Simulation summary

* Na3Pa2NbN6 (space group C2/m): r²SCAN calculated energy band gap 1.60 eV
* Cu2SbSe3 (space group C2/m): HSE calculated energy band gap 0.00 eV
* K4ZnBi2 (space group C2221): HSE calculated energy band gap 0.98 eV
* orthorhombic perovskite NaTaO3 (space group Pnma): HSE calculated energy band gap 4.21 eV; vs experimental value: band gap = 4.0 eV (perovskite, powder, diffuse reflectance)